Simulation summary

HSE06+D3 gives monoclinic SeOF2 [P21/m, #11] (under 4 GPa pressure) an atomic volume of 14 Å^3/atom. In the lab, SeOF2 (Pca21) at ambient pressure shows a volume of 16.44 Å³/atom (diffraction).

TM gives tetragonal CsCd2GaSe4 (cesium cadmium gallium selenide) [I-42m, #121] an atomic volume of 28 Å^3/atom.

r²SCAN gives monoclinic Pt-Pd-Zn compound Pt2Pd2Zn [C2/m, #12] an atomic volume of 15 Å^3/atom.

PBEsol predicts that orthorhombic SrLuAuSTe2 [Cmcm, #63] has an atomic volume of 26 Å^3/atom.

PET-MAD-S 1.6 (machine-learned potential) gives cubic CsRbNaAlH6 [F-43m, #216] (ε_biax = -0.5% in the (001) plane) an atomic volume of 15 Å^3/atom.

r2SCAN+rVV10 gives Hf3Zr3Rh4Cu2 [I4/mmm] an atomic volume of 17 Å^3/atom.

PBEsol predicts that trigonal V2O (vanadium oxide) [P-3m1, #164] has an atomic volume of 10 Å^3/atom.

rev-vdW-DF2 predicts that orthorhombic Re-Rh compound ReRh2 [Immm, #71] has an atomic volume of 14 Å^3/atom.

r²SCAN predicts that monoclinic RbGeH3 [P21/m, #11] has an atomic volume of 19 Å^3/atom.

r²SCAN predicts that hexagonal Ca3BAsO3 [P63/mmc, #194] has an atomic volume of 17 Å^3/atom.

rVV10 gives rhombohedral SnPb4Se4Te [R3m, #160] an atomic volume of 31 Å^3/atom.

PBEsol predicts that BaSrPdSi [R3m] has an atomic volume of 34 Å^3/atom.

PBEsol predicts that tetragonal BeAg2GeO4 [I-4, #82] has an atomic volume of 12 Å^3/atom.

PET-MAD-S 1.6 (machine-learned potential) gives orthorhombic YMoN3 (yttrium molybdenum nitride) [Ama2, #40] an atomic volume of 15 Å^3/atom.

MACE-MPA-0 (machine-learned potential) gives V3C2N [Immm] an atomic volume of 9 Å^3/atom.

PET-MAD-S 1.6 (machine-learned potential) gives monoclinic K3In2I5 (potassium indium iodide) [C2/m, #12] an atomic volume of 44 Å^3/atom.

vdW-DF2 predicts that Zn3In3As2PTe3 [Cm] has an atomic volume of 32 Å^3/atom.

HSE06 gives monoclinic Sc4PTe4 [C2/m, #12] an atomic volume of 26 Å^3/atom.

r2SCAN+D3(BJ)-ATM gives rhombohedral CaBiO3 (calcium bismuth oxide) [R3, #146] (under 15 GPa pressure) an atomic volume of 13 Å^3/atom.

rVV10 gives trigonal TlBiCl6 (thallium bismuth chloride) [P312, #149] an atomic volume of 30 Å^3/atom.

PET-OMat-S (machine-learned potential) predicts that monoclinic Ti-Nb-V-Fe compound Ti2NbV2Fe [C2/m, #12] (ε_biax = -1.5% in the (100) plane) has an atomic volume of 15 Å^3/atom.

PBEsol predicts that α-YAl3 has an atomic volume of 19 Å^3/atom.

PET-OMat-S (machine-learned potential) gives orthorhombic Zr3NbTi4Ge4 (zirconium niobium titanium germanide) [Amm2, #38] an atomic volume of 18 Å^3/atom.

HSE06 predicts that tetragonal Li-Ba-Bi compound LiBaBi [P4/nmm, #129] has an atomic volume of 33 Å^3/atom.

r²SCAN gives trigonal Zn8SO7 [P3m1, #156] an atomic volume of 13 Å^3/atom.

r2SCAN+SOC gives cubic BaF2 [Fm-3m] an atomic volume of 20 Å^3/atom. Experiment gives BaF2 (Fm-3m) a volume of 19.86 Å³/atom (diffraction).

HSE06 gives rhombohedral ordered In0.75Al0.25As [R3m, #160] an atomic volume of 27 Å^3/atom.

PBEsol predicts that tetragonal NbVC (niobium vanadium carbide) [I-42d, #122] has an atomic volume of 12 Å^3/atom.

AM05 predicts that orthorhombic Sc3As2Se [Immm, #71] has an atomic volume of 20 Å^3/atom.

SCAN gives Heusler ZrPd2Al [Fm-3m, #225] (ε_biax = +3% in the (001) plane) an atomic volume of 17 Å^3/atom.

r2SCAN+SOC predicts that La3GeTe2 [P-3m1] has an atomic volume of 33 Å^3/atom.

PBEsol gives NbMo2Si6 [C222] (+2% biaxial strain in the (001) plane) an atomic volume of 14 Å^3/atom.